tetragonal AgCuCdSnS4 (I-4) / revPBE0 / calculated band-gap energy: 1.87 eV
orthorhombic Ta2Mo3W3 (Pmmn), 2/2 superlattice / EAM (force field) / GH: 119.4 GPa / polycrystalline Young's modulus (Hill): 311.6 GPa / Poisson's ratio (Hill): 0.305 / polycrystalline longitudinal sound velocity: 5.259 km/s / polycrystalline transverse sound velocity: 2.785 km/s / Debye temperature from elastic constants: 366.3 K
orthorhombic RbTlF2 (Amm2), 3/3 superlattice / r²SCAN+rVV10 / mean separation ⟨d⟩ between rubidium and its 5 closest neighbors: 2.737 angstrom
Li2AgSb (F-43m) / r²SCAN / mass density: 5.623 g/cm^3 / mean nearest-neighbour distance: 2.858 angstrom / lattice parameter a: 6.601 angstrom / mean separation ⟨d⟩ between silver and its 8 closest neighbors: 2.858 angstrom [experiment: a = 6.583 Å (diffraction)]
Ni3GaTe2, 2D sheet / r²SCAN+D3(BJ) / workfunction: 4.35 eV
cubic VCr2 (Fd-3m) / GGA-PBEsol / density of states within about 0.4 eV of the Fermi energy: 1.245 states/eV per atom
trigonal ZrNbC (P3m1), 1/1 superlattice / GGA-PBEsol / atomic volume: 15.0 Å3/atom
ZrS (P63/mmc) / RPA@r²SCAN / formation enthalpy: -1.82 eV/atom
tetragonal SrCdBiH (P4/nmm) / HSE / median energy of optical excitations: 3.483 eV
tetragonal Ni4GeSi (P4/mmm) / GGA-PBEsol / atomic volume: 12.6 Å3/atom
orthorhombic Ca2Pd2Ga (Fdd2) / HSEsol / density of states within about 0.4 eV of the Fermi energy: 0.374 states/eV per atom
tetragonal Pd2Pt2CoNi (P4mm), 1/1 superlattice / PET-OMat-S (machine-learned potential) / incompressibility: 182 GPa
orthorhombic Co3Ni3Pt2 (Pmmn), 2/2 superlattice / GGA-PBEsol / calculated band-gap energy: 0.00 eV
orthorhombic Zr4MnFeZn2 (Pmma), 2/2 superlattice / GGA-PBEsol / density of states within about 0.4 eV of the Fermi energy: 0.754 states/eV per atom
rhombohedral FeCoPd3 (R3m) / SevenNet-l3i5 (machine-learned potential) / atomic volume: 14.2 Å3/atom
tetragonal KNN (P4/mmm), 1/1 superlattice / BEEF-vdW (remark: doubtful: it includes the strain energy of another functional's geometry) / formation enthalpy: -2.55 eV/atom